First-principles data

gallium(III) antimonide, nanosheet, 2L, θ = 180°, Sb atop Sb
functional: r²SCAN+D3(BJ)
lattice parameter along the a axis: 3.484 Å
avg. NN distance r_NN: 2.750 Å
z_max − z_min of the atomic positions: 15.26 Å
vertical separation of the two layer centers: 9.548 Å

magnesium diiodide, nanosheet
functional: PBE+D3(BJ)
lattice parameter along the a axis: 4.128 Å
avg. NN distance r_NN: 2.917 Å
z_max − z_min of the atomic positions: 3.363 Å

Al₂VScSb₂ in F222
functional: GGA-PBEsol
lattice parameter along the a axis: 5.311 Å
cell length b: 9.049 Å
lattice parameter c: 9.285 Å
theoretical density: 5.856 g/cm³
avg. NN distance r_NN: 2.764 Å
average nearest-neighbor distance around Sc (CN = 10): 2.924 Å

β-strontium disilicide
functional: r²SCAN
lattice parameter along the a axis: 4.447 Å
lattice parameter c: 13.82 Å
theoretical density: 3.495 g/cm³
avg. NN distance r_NN: 2.610 Å
average nearest-neighbor distance around Si (CN = 3): 2.437 Å
observed: a = 4.429, c = 13.842 Å (diffraction), density = 3.51 g/cm³ (α-ThSi2 type, high-pressure high-temperature synthesised form, X-ray diffraction)

NbSeTe, nanosheet, bilayer, 180° twist, Se above a hollow site
functional: PBE+D3(BJ)
lattice parameter along the a axis: 3.526 Å
avg. NN distance r_NN: 2.657 Å
z_max − z_min of the atomic positions: 9.880 Å
vertical separation of the two layer centers: 6.359 Å

niobium disulphide, nanosheet
functional: PBE+D3(BJ)
lattice parameter along the a axis: 3.310 Å
avg. NN distance r_NN: 2.471 Å
z_max − z_min of the atomic positions: 3.133 Å

GaSe, sheet, two layers, turned 180°, Se over Se
functional: PBE+D3(BJ)
lattice parameter along the a axis: 3.767 Å
avg. NN distance r_NN: 2.461 Å
z_max − z_min of the atomic positions: 13.41 Å
vertical separation of the two layer centers: 8.594 Å

Bi2S3, sheet, two layers, turned 180°, S over Bi
functional: r²SCAN+D3(BJ)
lattice parameter along the a axis: 4.009 Å
avg. NN distance r_NN: 2.773 Å
z_max − z_min of the atomic positions: 16.02 Å
vertical separation of the two layer centers: 9.417 Å